First-principles data

When an ultrathin sheet of GeTe is calculated with LDA, the E_vac − E_CBM is 3.67 eV. We ran PBEsol on TiNbO4 (Cmmm) (ε_[100] = -0.75%, uniaxial) and found that its average DOS within approximately ±0.2 eV of the Fermi level is 0.571 states/eV per atom, its E_strain is 0.943 meV per atom and its longitudinal stress in uniaxial tension (+) or compression (−) is -3.507 GPa. We ran HSE06@PBE on alpha-Ga2O3 (R-3c) (+1.5% [0001]/[1-100] shear strain) and found that its computed smallest valence-to-conduction band gap at the same k-point is 4.595 eV. Experiment gives unstrained Ga2O3 (α (corundum), R-3c) a smallest direct gap of 5.3 eV. We ran r2SCAN on WTi3O8 (Cmmm) (remark: doubtful: it includes the strain energy of another functional's geometry) and found that its formation energy per atom is -2.98 eV/atom. We ran r2SCAN on La3GdPt4Bi4 (P-43m) (+1.5% uniaxial deformation along [001], cell otherwise fixed) and found that its magnetic moment is 0.59 μ_B/atom. When Pb2ZrSnO6 (P4/mmm) is calculated with PBE, the lowest zone-centre optic mode frequency (negative when imaginary) is -120.5 cm⁻¹. When β-GaS (ε_[1-100] = -0.75%, uniaxial) is calculated with PBE+D3(BJ), the cell volume per atom is 21.4 Å3/atom. In the lab, unstrained GaS (P63/mmc) shows a volume of 21.57 Å³/atom (diffraction). When Sn3S2Se (Immm) (under biaxial strain of -3% in the (100) plane, other dimensions fixed) is calculated with revPBE, the computed VBM–CBM gap is 0.00 eV. When InTe (R3m) is calculated with PBEsol+D3(BJ) (remark: doubtful: it includes the strain energy of another functional's geometry), the ΔE relative to C2/m is 28.18 meV per atom. We ran PBE on ordered Hf0.5Zr0.5O2 (I-4m2) (remark: without LO-TO splitting) and found that its highest Γ-point phonon frequency is 617 cm⁻¹. We ran LDA on MnI2 (C2/m) (ε_[010] = +3.6%, uniaxial) and found that its magnetic moment is 0.00 μ_B/atom. We ran LDA on Pd2NiSi6 (P-3m1) (in the unit cell of Co2NiSi6) and found that its average DOS within approximately ±0.2 eV of the Fermi level is 0.266 states/eV per atom. We ran MACE-MPA-0 (machine-learned potential) on Fe3PtNi4 (R-3m) and found that its cell volume per atom is 12.1 Å3/atom. When Sc3Ni4Si4 (Immm) is calculated with PBE, the unit-cell edge length a is 3.848 Å, the lattice parameter b is 6.470 Å and the unit cell dimension c is 12.64 Å. We ran HSE06@PBE on SrAl2HfO6 (R32) (at 16 GPa) and found that its computed smallest valence-to-conduction band gap at the same k-point is 5.899 eV. We ran GFN1-xTB (tight binding) on ordered Sn0.2Ge0.1Si0.7 (Imm2) and found that its Debye temperature (elastic) is 359.2 K. We ran r2SCAN on GeNi2O4 (I-42m) and found that its magnetic moment is 0.57 μ_B/atom. We ran optB88-vdW on B2 PtAl (Pm-3m) (remark: without LO-TO splitting) and found that its highest Γ-point phonon frequency is 200 cm⁻¹. We ran vdW-DF-cx on Pb3Hg2S5 (C2/m) and found that its cell volume per atom is 24.0 Å3/atom. When HgCd2S2Se (P3m1) is calculated with MACE-MPA-0 (machine-learned potential), the shear modulus (VRH average) is 12.85 GPa, the E_VRH is 35.24 GPa, the single-crystal elastic constant C11 is 68.10 GPa, the single-crystal elastic constant C12 is 36.25 GPa, the single-crystal elastic constant C13 is 32.35 GPa and the single-crystal elastic constant C33 is 73.32 GPa. When ordered Ga0.5Al0.5P (P3m1) is calculated with PBE, the single-crystal elastic constant C33 is 172.0 GPa, the single-crystal elastic constant C44 is 39.11 GPa, the Poisson's ratio (Voigt–Reuss–Hill average) is 0.249, the Vickers hardness predicted by an empirical model is 7.225 GPa, the longitudinal sound velocity vl (polycrystalline) is 6.737 km s⁻¹ and the transverse sound velocity vt of the polycrystalline aggregate is 3.894 km s⁻¹. When AgCrO2 (C2/m) (under biaxial strain of -3% in the (100) plane, other dimensions fixed) is calculated with PBEsol, the magnetic moment is 0.00 μ_B/atom. We ran PBE+U on Ag5VF8 (C2) and found that its magnetic moment is 0.14 μ_B/atom. When Cs2CdZnO3 (Pc) (biaxially strained by +2% in the (100) plane) is calculated with PBEsol, the CBM effective mass is 0.18 m_0. We ran PBE+D3(BJ) on ZrPtS2Se2 (Pm) (in the unit cell of TiPtS2Se2) and found that its mean NN distance is 2.469 Å and its average distance from the Zr site to its 6 nearest neighbors is 2.588 Å. When Ge2InSbTe5 (P-3m1) is calculated with rev-vdW-DF2, the average DOS within approximately ±0.4 eV of the Fermi level is 0.234 states/eV per atom. When PbSrZr2O6 (P4/mmm) is calculated with PBE, the ρ is 6.514 g cm⁻³, the mean NN distance is 2.258 Å, the unit-cell edge length a is 4.180 Å, the unit cell dimension c is 8.365 Å and the shortest Pb–X distance (X any atom) is 2.956 Å. We ran PBE on ordered Sn0.25Si0.75 (P-4m2) and found that its bulk modulus B is 68 GPa. When ScNiSb (F-43m) (in the unit cell of LuNiSb) is calculated with PBE, the largest local magnetic moment (spin contribution) is 0.000 Bohr magnetons. When MgTi2CrO6 (P1) is calculated with PBE+U, the magnetic moment is 0.00 μ_B/atom. When L12 MgAg3 is calculated with PBEsol, the formation energy per atom is -0.17 eV/atom. When NbMoSi (P-62m) is calculated with PET-OMat-S (machine-learned potential), the bulk modulus B is 208 GPa.